Within PBEsol, PSN (P4/mmm) (on the lattice of Pb2AlNbO6) is found to have a theoretical minimum direct band gap of 1.042 eV. When unstrained Pb2ScNbO6 (alloy, Pm-3m) is measured, the band gap is 3.2 eV (optical absorption edge).
Pb₂SnS₃ (Immm) (+0.5% biaxial strain in the (010) plane) was studied in HSE12s, where its theoretical minimum direct band gap equals 0.302 eV, its E(ε) − E(0) equals 0.609 meV/atom and its average in-plane stress (tensile positive) equals 0.743 GPa.
Within PBEsol+D3+SOC, ordered In₀.₂₅Ga₀.₇₅P₀.₇₅As₀.₂₅ (Amm2) (+1% uniaxial strain along [001], other dimensions held) is found to have a theoretical minimum direct band gap of 0.715 eV.
Within HSE06, ordered RbCd₀.₅Zn₀.₅P (P6̄m2) is found to have a theoretical minimum direct band gap of 0.819 eV and a harmonic mean of the directional hole effective masses of 0.209 m_0.
Ga₅Al₂P₃Sb₄ (R3m) (at 1.5 GPa) was studied in PBE0, where its theoretical minimum direct band gap equals 0.814 eV.
Within DD-PBE0, RbLiO (F4̄3m) is found to have a theoretical minimum direct band gap of 4.568 eV and a median energy of optical excitations of 9.216 eV.
Cd₄Zn₃S₇ (R3m) was studied in HSE06, where its theoretical minimum direct band gap equals 2.313 eV.
dilithium oxide (Fm3̄m) (+4.5% uniaxial strain along [111]) was studied in PBEsol, where its theoretical minimum direct band gap equals 5.034 eV.
Within r²SCAN+rVV10, CaTlSCl (R3m) is found to have a theoretical minimum direct band gap of 3.477 eV.
Within LDA, MgHfF₆ (Fm3̄m) is found to have a theoretical minimum direct band gap of 7.340 eV.
ordered Cd₀.₅Zn₀.₅Te (R3m) (+6.75% shear strain between [1-100] and [0001]) was studied in DD-r²SCANH, where its theoretical minimum direct band gap equals 1.677 eV.
Within HSE06, KGeAs (P63mc) (on the lattice of KGeP) is found to have a theoretical minimum direct band gap of 1.641 eV.
CaHfO3 (R3c) was studied in HLE16, where its theoretical minimum direct band gap equals 5.113 eV.
wurtzite cadmium(II) selenide (-1% biaxial strain in the (10-10) plane) was studied in B1WC, where its theoretical minimum direct band gap equals 1.453 eV. In experiments on unstrained CdSe (P63mc), the band gap is 1.7 eV (bulk).
Within HSE06, Sr₂Ag₂AsPO₈ (Amm2) (+2% uniaxial strain along [010]) is found to have a theoretical minimum direct band gap of 4.257 eV.
GaCl (Cmcm) (-0.8% uniaxial strain along [001]) was studied in HSE06+D3(BJ) (remark: doubtful: it relaxed to a cell whose proportions differ from the given one's by over 8%), where its theoretical minimum direct band gap equals 1.710 eV, its E(ε) − E(0) equals 0.414 meV/atom and its σ_uniaxial (tensile > 0) equals -0.637 GPa.